Calculated properties

Q: What does GGA-PBE give for rhombohedral GdAgS2 [R3m, #160] (under biaxial strain of -3.6% in the (0001) plane)?
A: The volume is 26.3 Å³/atom.
In the lab, unstrained GdAgS2 (P21) shows a volume of 22.65 Å³/atom (diffraction).

Q: What does GGA-PBE give for orthorhombic HfTi2Ta3N6 [Pmm2, #25]?
A: The volume is 10.6 Å³/atom.

Task: estimate the GGA-PBEsol result for hexagonal ordered Si0.5Ge0.5 [P63/mmc, #194].
Answer: volume 17.8 Å³/atom

Q: What does PET-OMat-S (machine-learned potential) give for Sc3BPb [Pm-3m]?
A: The volume is 20.5 Å³/atom.
Experiment gives it a volume of 19.75 Å³/atom (diffraction).

Q: What does GGA-PBE give for orthorhombic HfZr2VN4 [Pmm2, #25] ((010)-layered antiferromagnetic order)?
A: The volume is 11.4 Å³/atom.

Q: What does PET-MAD-S 1.6 (machine-learned potential) give for rhombohedral B2NP [R3m, #160] (Pm chemical order, 50% hetero-pairs)?
A: The volume is 8.8 Å³/atom.

Task: estimate the SevenNet-0 (machine-learned potential) result for tetragonal Al4NPAs2 [P-42m, #111] (under 2 GPa).
Answer: volume 18.4 Å³/atom

Q: What does rVV10 give for tetragonal Ru3RhAl4 [P4/mmm, #123] (P4/mmm chemical order, 33% hetero-pairs)?
A: The volume is 13.7 Å³/atom.

Q: What does GGA-PBEsol give for tetragonal ordered GeZr0.5Ti0.5O3 [P4mm, #99]?
A: The volume is 13.0 Å³/atom.

Task: estimate the GGA-PBE result for tetragonal Rb6BiAs [P4/mmm, #123] (under 1.5 GPa).
Answer: volume 39.3 Å³/atom

Task: estimate the PET-MAD-S 1.6+D3(BJ) (machine-learned potential) result for trigonal PtS2 [P-3m1, #164] (under biaxial strain of -1% in the (0001) plane) (remark: doubtful: it relaxed to a cell whose proportions differ from the given one's by over 8%).
Answer: volume 18.4 Å³/atom
When unstrained PtS2 (P-3m1) is measured, the volume is 18.26 Å³/atom (diffraction).

Task: estimate the GGA-PBEsol result for trigonal ordered CdS0.5Se0.5 [P3m1, #156].
Answer: volume 26.5 Å³/atom

Q: What does PBE+U give for monoclinic Lu2CoMnO6 [P21/c, #14]?
A: The volume is 10.8 Å³/atom.

Task: estimate the SevenNet-l3i5 (machine-learned potential) result for Ta2As3 [C2/m].
Answer: volume 19.1 Å³/atom

Q: What does GGA-PBEsol give for trigonal ordered Sn0.5Ge0.25Si0.25O2 [P3, #143]?
A: The volume is 19.8 Å³/atom.

Q: What does PBE+U give for orthorhombic Cu5NiO4 [Pmn21, #31]?
A: The volume is 12.2 Å³/atom.